* Ba2AlTaO6 [No. 123]: DFT-PBEsol (remark: doubtful) hole mass (harmonic mean over directions) 1.335 m_e
* D03 Fe3Ga, ↑↓↑↓ spin stacking of (110) planes: DFT-PBEsol volume 11.1 Å³ per atom [expt.: Fe3Ga (Pm-3m): volume = 12.67 Å³/atom (diffraction)]
* HfSiO4 [No. 109]: DFT-r2SCAN density 7.402 g/cm³, mean distance to the nearest neighbour 1.804 Å, lattice constant a 6.382 Å, lattice constant c 5.961 Å, mean distance from the Hf site to its 6 nearest neighbours 2.051 Å [expt.: HfSiO4 (hafnon, zircon type, I41/amd): density = 7 g/cm³]
* ScCu2InO4 [No. 164]: DFT-PBEsol mean electron effective mass 0.49 electron masses
* AgSbSe2 [No. 166], same cell size and shape as AgAsSe2: DFT-PBEsol mean distance to the nearest neighbour 2.712 Å, mean distance from the Sb site to its 6 nearest neighbours 2.797 Å
* Rb2SrSnBr6 [No. 14]: PBE+D3(BJ) (remark: doubtful: it includes the strain energy of another functional's geometry) formation energy -1.83 eV per atom
* LaAlO3 [No. 74], under an applied pressure of 1.5 GPa: DFT-PBE computed smallest direct gap 3.865 eV [expt.: LaAlO3 (perovskite, R-3c) at ambient pressure: band gap = 5.6 eV]
* Sr3Ti4Cr2O15 [No. 5]: DFT-r2SCAN net magnetic moment 0.17 μB per atom
* NbW2MoTe8 [No. 187]: rVV10 volume 27.0 Å³ per atom
* Mn2RhGa [P4/mmm]: DFT (LDA) density of states within about 0.2 eV of the Fermi level 0.957 states/eV per atom, mean Fermi velocity 2.441 10⁵ m/s, spin polarisation near the Fermi level -26.32 %, largest spin moment on one atom 3.083 μB
* YLuAl2O6 [No. 164]: MACE-MPA-0 (machine-learned potential) shear modulus (Hill average) 84.76 GPa, Young's modulus (Hill average) 218.4 GPa, elastic constant C11 241.6 GPa, elastic constant C12 115.8 GPa, elastic constant C13 142.2 GPa, elastic constant C33 273.9 GPa
* TiTaAl2 [Pmmm]: DFT-r2SCAN density of states within about 0.2 eV of the Fermi level 0.543 states/eV per atom, mean Fermi velocity 4.651 10⁵ m/s
* WCo2 [No. 139]: DFT-PBEsol (remark: doubtful) spin polarisation near the Fermi level -19.29 %
* SrTiO3 [No. 221], under an applied pressure of 20 GPa: DFT-PBEsol volume 10.8 Å³ per atom [expt.: SrTiO3 (Pm-3m) at ambient pressure: volume = 11.85 Å³/atom (diffraction)]
* ZrTiSi2 [P21/m], -0.5% biaxial strain in the (100) plane: PET-OMat-S (machine-learned potential) volume 16.3 Å³ per atom
* Cd2Be2S3Te [No. 156]: MACE-MPA-0 (machine-learned potential) lowest optical phonon at the zone centre (negative if imaginary) 23.93 cm⁻¹
* wurtzite AlP [No. 186], -1.2% equibiaxial strain in (11-20): MACE-MPA-0+D3(BJ) (machine-learned potential) (remark: without LO-TO splitting) highest zone-center phonon frequency 424 cm⁻¹
* HfSnS2Te2, atomically thin sheet, uniaxially strained in-plane by +3%, normal to a shortest lattice vector: PET-OMat-S (machine-learned potential) energy relative to the unstrained cell -0.851 meV/atom, uniaxial stress, positive in tension -0.274 N/m
* HgZnSb [No. 129], same cell size and shape as NaZnSb: DFT-PBE (remark: without LO-TO splitting) highest zone-center phonon frequency 131 cm⁻¹
* Na2LiOs2O6 [No. 148]: AM05 computed band gap 0.00 eV
* Ba3Mg2ZnB3O9F3 [R3]: PBE+D3 volume 14.1 Å³ per atom
* Y2Ni2Ga2O9 [No. 55]: PBE+U net magnetic moment 0.13 μB per atom
* HfTiSO [No. 156]: SCAN volume 13.2 Å³ per atom
* NbS2, atomically thin sheet: DFT-r2SCAN density of states within about 0.2 eV of the Fermi level 0.889 states/eV per atom, mean in-plane Young's modulus of the sheet 93.19 N/m